NaCl-type scandium monosulphide | PBEsol | volume per atom: 17.0 Å³ per atom [experimental value: volume 17.23 Å³/atom (diffraction)]
B2 PdCu (Pm-3m), at 10 GPa | PBE | volume per atom: 13.0 Å³ per atom [experimental value: PdCu (Pm-3m) at ambient pressure: volume 13.34 Å³/atom (diffraction)]
3R-copper scandium oxide | r2SCAN | volume per atom: 12.8 Å³ per atom [experimental value: volume 12.75 Å³/atom (diffraction)]
Al2 Li1 Pt1 (Fm-3m, no. 225) | PET-OMAD-S (machine-learned potential) | volume per atom: 13.8 Å³ per atom [experimental value: volume 13.44 Å³/atom (diffraction)]